Computed values

1. Bi2Rh3S2 [R-3m, No. 166], Al_Rh center, 1-in-12 replacement: DFT-HSE06 electronic density of states near the Fermi level (within about 0.4 eV) 0.300 states/eV per atom
2. SiP [R3m]: DFT-r2SCAN hole effective mass (harmonic mean over directions) 0.485 mₑ
3. CaO4 (110) [P2/m, No. 10], film thickness 9.1 Å: DFT-PBEsol (remark: doubtful: the average over energy may be far from the value at the Fermi level itself, and can even change the other way) electronic density of states near the Fermi level (within about 0.2 eV) 1.239 states/eV per atom
4. In4AlP4As [Imm2], Ru substituting for In (site 3 of 4), 1 in 20: DD-r2SCANH computed HOMO-LUMO gap 0.720 eV, net spin magnetic moment per cell 1 μB, max. atomic spin moment ms 0.485 μB
5. Co4WTa [P-3m1, No. 164]: DFT-PBEsol electronic density of states near the Fermi level (within about 0.4 eV) 1.469 states/eV per atom
6. BiCuCa [P4/nmm, No. 129]: DFT (LDA) ΔEf -0.50 eV/atom
7. AlB4N5 [Imm2, No. 44], neutral v_Al center, calculated in a cell of 50 atoms: DFT (LDA) net spin magnetic moment per cell 1 μB, max. atomic spin moment ms 0.415 μB
8. Ba2RuInO6 [Fm-3m], Hg substituting for In, 1 in 4: TM (remark: not the ground state) net spin magnetic moment per cell 11 μB, max. atomic spin moment ms 1.925 μB
9. La2LiO3H [Immm, No. 71]: N12-SX computed energy band gap 3.29 eV
10. YbCsS2 [P6_3/mmc, No. 194], P_S center, 1-in-16 replacement: DFT-r2SCAN (remark: doubtful) energy of substitution 2.87 eV
11. Ga2AuPdCa (100) [P4/nmm, No. 129], film thickness 4.2 Å: DFT-r2SCAN specific surface energy 0.97 J m⁻²
12. Rb2PoCl6 [I4/m, No. 87], Te_Po center, 1-in-4 replacement: DFT-HSE06 computed largest Eg near the Fermi energy 3.628 eV, computed HOMO-LUMO gap 3.628 eV
13. Ag5Al2 [P-1], Ga substituting for Al, 1 in 8: DFT-r2SCAN unit-cell parameter a 4.948 Å, b 6.842 Å, cell length c 7.404 Å, average nearest-neighbor distance at the 12-coordinate dopant site 2.867 Å, relative change in mean atomic volume 0.183 %
14. CaH2PbO2Br2 [Cm], N substituting for O (3-fold site), 1 in 8: DFT-r2SCAN energy of substitution 5.00 eV
15. Bi2SnPd6 [Cm, No. 8]: BEEF-vdW electronic density of states near the Fermi level (within about 0.4 eV) 0.384 states/eV per atom
16. LaSc2O4 [I41/amd]: DFT-r2SCAN electronic density of states near the Fermi level (within about 0.4 eV) 0.409 states/eV per atom
17. Sb2SSe2 [R-3m, No. 166], sheet, 1 ML: HSE06+D3 computed energy band gap 1.01 eV; vs experiment: Sb2SSe2 (alloy, Pnma): band gap = 1.25 eV (nanostructure, optical absorption)
18. Zn2Sc2O5 [P-3m1, No. 164]: DFT-PBEsol volume per atom 11.9 Å³/atom
19. Ca2Cu4Si3P [P4mm], As substituting for P, 1 in 4: AM05 electronic density of states near the Fermi level (within about 0.4 eV) 0.262 states/eV per atom
20. TiAl3-type InPd3 [I4/mmm, No. 139], indium-site vanadium, 1-in-8 replacement: DFT-PBEsol (remark: doubtful) net spin magnetic moment per cell 1.126 μB
21. Co3Nb4 [P6/mmm, No. 191]: HISS electronic density of states near the Fermi level (within about 0.4 eV) 0.554 states/eV per atom
22. InRu3Nb2 [P4/mmm, No. 123]: rev-vdW-DF2 electronic density of states near the Fermi level (within about 0.4 eV) 0.905 states/eV per atom
23. TaZrSi (100) [P4/nmm, No. 129], film thickness 9.5 Å: DFT-r2SCAN electronic density of states near the Fermi level (within about 0.2 eV) 0.805 states/eV per atom
24. Ga2S3 [I4_1md, No. 109], Al_Ga center, 1-in-16 replacement: r2SCAN+D3(BJ)-ATM energy of substitution -1.03 eV
25. Sc2PdAg [Fm-3m], (110) surface, 4.7 Å film: DFT-r2SCAN average nearest-neighbor distance 2.675 Å, distance between the top and bottom atomic planes of the slab 2.368 Å, shortest interatomic contact 2.626 Å
26. AlMgNO [Pca2_1, No. 29], Ca_Mg center, 1-in-8 replacement: DFT-HSE06 unit-cell parameter a 5.570 Å, b 6.412 Å, cell length c 5.084 Å, average nearest-neighbor distance at the 4-coordinate dopant site 2.219 Å, relative change in mean atomic volume 2.351 %
27. Mo3Nb2 (110) [P4/mmm, No. 123], film thickness 9.0 Å: r2SCAN+SOC (remark: doubtful: it includes the strain energy of another functional's geometry) specific surface energy 2.77 J m⁻²
28. Sc2RuIr [Fm-3m], (110) surface, 6.7 Å film: r2SCAN+SOC specific surface energy 2.26 J m⁻²
29. Rh7Al [Fm-3m], neutral Al vacancy, 32-atom cell: DFT-r2SCAN average nearest-neighbor outward relaxation at the defect site -0.021 Å, largest host-atom relaxation distance 0.021 Å
30. Ba3Au2Zn2P4 [P-3m1], neutral P-on-Au antisite, 33-atom cell, from the pure elements: DFT-HSE06 (remark: doubtful: it includes the strain energy of another functional's geometry) energy of formation 1.33 eV
31. RuAl5 [I4/mcm], Pt substituting for Ru, 1 in 8: rev-vdW-DF2 (remark: doubtful: it includes the strain energy of another functional's geometry) energy of substitution -1.08 eV
32. SnTa2Se4 [Imm2, No. 44]: DFT-r2SCAN unit-cell parameter a 3.454 Å, b 16.00 Å, cell length c 6.064 Å, density 7.892 g cm⁻³, average nearest-neighbor distance 2.631 Å, shortest interatomic contact 2.594 Å